{"compound": "iridarsenite (IrAs2)", "space_group": "P21/c, no. 14", "method": "HSEsol", "volume [Å³ per atom]": 17.0, "experiment": "volume 17.34 Å³/atom (diffraction)"}
{"compound": "barium cobalt nitride (Ba3CoN3)", "space_group": "P63/m, no. 176", "method": "r2SCAN", "volume [Å³ per atom]": 22.8}
{"compound": "strontium manganese chloride (SrMnCl4)", "space_group": "P2/c, no. 13", "method": "r2SCAN+U+rVV10", "volume [Å³ per atom]": 25.1}
{"compound": "actinium sulfide (Ac3S4)", "space_group": "Cmmm, no. 65", "method": "r2SCAN", "volume [Å³ per atom]": 32.8}